DFT results

Y$_2$Zr$_4$O$_{11}$ (C2/m) | diffusion Monte Carlo on cohesion (with LDA's fixed nodes) | cohesive energy by diffusion Monte Carlo: 7.57 eV per atom
Tb$_2$Mo$_2$Fe$_{15}$ (R-3m), double counting: fixed, kelvin: 600 | PBEsol+DMFT at 600 K with a fixed double counting, paramagnetic (remark: 4f levels left out; 4f moments left out) | paramagnet's gap by DMFT: 0.0 eV | mass enhancement by DMFT: 3.10 | electronic heat capacity coefficient γ by DMFT, per formula unit: 301.6 mJ/(mol K²) | lasting local moment by DMFT: 1.60 μB | instantaneous local moment by DMFT: 2.31 μB
AgZn$_2$F$_6$ (P2$_1$/c) | r2SCAN meta-GGA | formation energy: -2.1 eV per atom
Be$_3$WMo$_2$N$_6$ (P3m1) | r²SCAN, from the elastic constants | longitudinal sound speed of a polycrystal: 8.48 km/s | shear sound speed of a polycrystal: 4.99 km/s | Debye temperature from the elastic constants: 791 K
RbCuC$_2$ (P4/mmm) | r2SCAN meta-GGA | density: 2.89 g/cm³ | cohesive energy: 4.73 eV/atom
Ba2MnF7 (I4cm) | r²SCAN+U | density: 4.92 g/cm³ | energy above competing phases: 15 meV/atom
Co2TiGa (I4/mmm) | r2SCAN meta-GGA | density: 7.95 g/cm³ | energy above competing phases: -77 meV/atom | cohesive energy: 4.75 eV/atom | states at Fermi level: 0.26 per eV per atom
Ag$_2$Cu$_3$O$_6$ (P-1) | HSE06 hybrid DFT | net magnetic moment: 0.1 μB per atom
Na$_2$HgSn (P4/nmm) | r2SCAN meta-GGA | net magnetic moment: 0.0 μB per atom
CsAg$_2$F$_6$ (I422) | r2SCAN meta-GGA | shear modulus: 19 GPa | Young's modulus: 50 GPa
LiY$_2$O$_3$ (Cmmm) | r2SCAN meta-GGA | volume: 13 Å³ per atom
Y$_2$Cu$_3$As$_4$ (P4/nmm) | r²SCAN+rVV10 | density: 6.92 g/cm³ | energy above competing phases: 75 meV/atom | cohesive energy: 4.48 eV/atom | states at Fermi level: 0.24 per eV per atom
CuFeO$_2$ (I4$_1$/a) | HSE06 hybrid DFT | volume: 15 Å³ per atom [lab value: CuFeO2 (R-3m): volume 11.41 Å³/atom (diffraction)]
Cr$_2$Si$_5$O$_{12}$ (Cmmm) | r²SCAN+U | volume: 17 Å³ per atom
LiMnVO$_4$ (Pnma) | r²SCAN+U+rVV10 | net magnetic moment: 0.0 μB per atom
TiSn$_3$O$_5$ (C2/c) | r²SCAN+rVV10 | net magnetic moment: 0.0 μB per atom